Computed values

[OFR2] CrB-type YSi (#63): density of states within about 0.2 eV of the Fermi energy = 0.509 states/eV per atom, average electron speed at the Fermi level = 4.465 10⁵ m/s
[MS-B86bl] Cu2ZnCl4 (#111): computed minimum direct band gap = 1.500 eV
[optB88-vdW] La2Ti2GeO9 (C2/m) (remark: doubtful: it includes the strain energy of another functional's geometry): enthalpy of formation = -3.3 eV atom⁻¹
[HSE06 hybrid DFT] hcp In: cell volume per atom = 27 Å^3/atom; vs experiment: In (I4/mmm): volume = 26.02 Å³/atom (diffraction)